r2SCAN+SOC run on tetragonal TiCu2Ga (space group P4/mmm) finished: volume = 14 Å3/atom
HSE12+SOC run on WIr5Al4 (space group P4/mmm) finished: volume = 13 Å3/atom
r2SCAN+rVV10 run on tetragonal WZnAl2 (space group I-4m2), (001)-plane biaxial strain: -2% finished: volume = 14 Å3/atom
DFT (LDA) run on alpha-KHF2 (space group I4/mcm) finished: volume = 12 Å3/atom; vs experiment: volume 13.68 Å³/atom (diffraction)
DFT-r2SCAN run on Mg5ZnO6 (space group R32), -0.5% biaxial strain in the (0001) plane finished: volume = 11 Å3/atom
DFT-r2SCAN run on BeZnSe2 (space group R3m) finished: volume = 20 Å3/atom
DFT-PBEsol run on chalcopyrite ZnSnAs2 (space group I-42d), (001)-plane biaxial strain: +0.5% finished: volume = 25 Å3/atom; vs experiment: unstrained ZnSnAs2 (I-42d): volume 25.04 Å³/atom (diffraction)
DFT-r2SCAN run on tetragonal Sc2ZrZn (space group P4mm) finished: volume = 22 Å3/atom
MACE-MPA-0+D3(BJ) (machine-learned potential) run on rhombohedral Bi2S2Se (space group R3m) finished: volume = 26 Å3/atom
DFT-PBEsol run on tetragonal RbKPdH2 (space group I4mm) finished: volume = 21 Å3/atom
DFT-r2SCAN run on Ni8N (space group Fm-3m) finished: volume = 10 Å3/atom
DFT-PBEsol run on rhombohedral GeSn9 (space group R3m), (0001)-plane biaxial strain: +3% finished: volume = 35 Å3/atom
r2SCAN+D3(BJ)-ATM run on CsKIn2Cl6 (space group R3) finished: volume = 32 Å3/atom
DFT-PBEsol run on tetragonal Li2CdSnS4 (space group I-42m) finished: volume = 22 Å3/atom; vs experiment: Li2CdSnS4 (Pmn21): volume 22.48 Å³/atom (296 K, diffraction)
DFT-r2SCAN run on tetragonal MoIr (space group P4/mmm) finished: volume = 15 Å3/atom; vs experiment: MoIr (Pmma): volume 14.64 Å³/atom (diffraction)
rev-vdW-DF2 run on Cu3Au-type TaIr3, at a pressure of 8 GPa finished: volume = 15 Å3/atom; vs experiment: TaIr3 (Pm-3m) at ambient pressure: volume 14.70 Å³/atom (diffraction)
revTPSS run on tetragonal TiMoRu3Ni3 (space group P4mm) finished: volume = 13 Å3/atom
MACE-MPA-0+D3(BJ) (machine-learned potential) run on hexagonal Ca3BPO3 (space group P63/mmc) finished: volume = 16 Å3/atom
DFT-r2SCAN run on hexagonal Mo2Co3Ni (space group P-6m2) (remark: doubtful) finished: volume = 12 Å3/atom
vdW-DF3-opt2 run on tetragonal NbAs (space group I41md), (110)-plane biaxial strain: +1% finished: volume = 18 Å3/atom; vs experiment: unstrained NbAs (I41md): volume 17.39 Å³/atom (diffraction)
DFT-r2SCAN run on Ca3SnTe4 (space group I-42m) finished: volume = 45 Å3/atom
DFT-PBEsol run on tetragonal HfPt2 (space group I4/mmm) finished: volume = 17 Å3/atom
DFT-HSE06 run on Ca2DyS3 (space group P-3m1) finished: volume = 23 Å3/atom
r2SCAN+D3(BJ) run on monoclinic K3Lu3Se2S4 (space group C2/m) finished: volume = 26 Å3/atom
HSE06+D3(BJ) run on MoWReS5Te (space group Cm) finished: volume = 18 Å3/atom
CHGNet 0.3.0 (machine-learned potential) run on monoclinic SnNb2O6 (space group C2/c), (001)-plane biaxial strain: -4.5% finished: volume = 13 Å3/atom; vs experiment: unstrained SnNb2O6 (C2/c): volume 12.87 Å³/atom (diffraction)
DFT-HSE06 run on trigonal Sn2PbSi (space group P3m1) finished: volume = 32 Å3/atom
DFT-r2SCAN run on hexagonal Hf3ZrC4 (space group P-6m2) finished: volume = 13 Å3/atom
DFT (LDA) run on TiAl (space group P-6m2) finished: volume = 16 Å3/atom
optB88-vdW run on tetragonal TaWV2Ge2 (space group P4mm) finished: volume = 15 Å3/atom
vdW-DF2 run on orthorhombic Sr2RhZn (space group Amm2) finished: volume = 30 Å3/atom
DFT-HSE06 run on AlB2-type LuB2 finished: volume = 11 Å3/atom; vs experiment: volume 11.26 Å³/atom (diffraction)